Simulation summary

With r²SCAN0, we obtain for BeMgGeTe4 (I-4) a cell volume per atom of 30.1 Å3/atom.

Calculations on HfZrAsP (P-6m2) with r²SCAN yield a cell volume per atom of 19.1 Å3/atom.

As measured, TiAu (Pm-3m) has a volume of 17.23 Å³/atom (diffraction). Calculations on B11 TiAu with MS-PBEl yield a cell volume per atom of 16.7 Å3/atom.

With r²SCAN+rVV10, we obtain for MgCdS2 (R3m) a cell volume per atom of 23.7 Å3/atom.